DFT results

compound	space group	case	method	remark	result	observed
HfTa3Pt4Si4	Pm	-	r2SCAN+SOC	-	formation energy per atom -0.84 eV/atom	-
In2Ga3P3S3	Pm	-	r2SCAN	-	a-axis lattice constant 3.900 Å; unit-cell edge length b 11.93 Å; c 5.483 Å	-
Pd3Au2In2Sn	R3m	(11-20) surface, 4.4 Å film	HSE06	-	vacuum work function 4.48 eV	-
ZrSn2Se6	-	Sb substituting for Se in a sheet, 1 in 24	LDA	-	calculated energy separation between the highest filled and lowest empty states 0.000 eV	-
SrPd2Sb	Pnma	(100) surface, 11.6 Å film	PBEsol	-	DOS within ~0.2 eV of E_F 0.548 states/eV per atom	-
AgYBaSe3	Cmcm, no. 63	(110) surface plane, 8.1 Å thin film	HSE12s	-	calculated lowest direct bandgap 2.835 eV	-
Mn3Ta2Si	P6_3/mmc, no. 194	-	PET-OMat-S (machine-learned potential)	-	volume 13.2 Å^3/atom	-
InHgCsCl6	P312, no. 149	(11-20) surface plane, 13.5 Å thin film	PBEsol	-	surface energy γ 0.11 J/m²	-
CaCrO3	-	(001) film, about 8 Å thick, with Se for the outermost O	HSE06	-	net spin moment 0.53 μ_B/atom	-
ZnSiSb2	I-42d	As substituting for Sb, 1 in 32	PBEsol	-	calculated largest gap near E_F 0.399 eV; calculated energy separation between the highest filled and lowest empty states 0.399 eV	-
ZnIrMg6	I4/mmm, no. 139	Cu_Zn, 1 in every 9 substituted	r2SCAN	-	a-axis lattice constant 4.526 Å; c 14.60 Å; average bond length at the dopant site (8 nearest neighbors) 2.670 Å; per-atom volume change ΔV/V_0 -0.211 %	-
kagome-staircase V2Ni3O8	-	Al_V, 1 in every 4 substituted	BLYP	-	net μ_spin per cell 10 Bohr magnetons; largest on-site spin moment 1.489 Bohr magnetons	-
BaAsF	Cmcm	(001) surface, 6.5 Å film	r2SCAN+SOC	-	CBM depth below vacuum 3.08 eV	-
IrLaMgSi2	I-4m2, no. 119	-	N12	-	lowest zone-center optical phonon frequency (negative if imaginary) 122.9 cm^-1	-
CaBaN4	C2, no. 5	-	r2SCAN	-	a-axis lattice constant 6.650 Å; unit-cell edge length b 4.168 Å; c 6.930 Å	-
TiAgZnIn	P4mm	(110) surface, 6.3 Å film	PBEsol	-	DOS within ~0.2 eV of E_F 0.870 states/eV per atom	-
Ag3Au2La4	P-3m1, no. 164	-	r2SCAN+SOC	-	DOS within ~0.2 eV of E_F 0.736 states/eV per atom	-
Li2SrSnSe4	I-42m	Cd substituting for Li, 1 in 8	HSE06	doubtful: it includes the strain energy of another functional's geometry	substitutional energy 2.81 eV	-
Al5Co	P-3m1, no. 164	Ge_Al (site 2 of 3), 1 in every 20 substituted	r2SCAN	-	DOS within ~0.4 eV of E_F 0.444 states/eV per atom; electron spin polarization in an energy window around E_F -19.76 %; net μ_spin per cell 2.996 Bohr magnetons; largest on-site spin moment 0.995 Bohr magnetons	-
MgTe	Pmmn	-	r2SCAN	-	volume 36.1 Å^3/atom	MgTe (P63mc): volume 32.42 Å³/atom (diffraction)
CmCl3	P63/m	(0001) surface, 10.3 Å film	HISS	-	CBM depth below vacuum 2.47 eV	-
La4TeSe2S5	P1, no. 1	-	PET-OMAD-S (machine-learned potential)	-	formation energy per atom -1.57 eV/atom	-
Cu2Rb3CsAs2	Pm, no. 6	Cs_Rb^× (next to 4 As, 2 Cs, 4 Cu and 4 Rb), 32-atom supercell, elemental reference states	N12	doubtful: it includes the strain energy of another functional's geometry	formation enthalpy -0.04 eV	-
Zr5TaSi4	P4/m	neutral H interstitial, 30-atom cell	r2SCAN	-	maximum atomic displacement in the host lattice 0.039 Å	-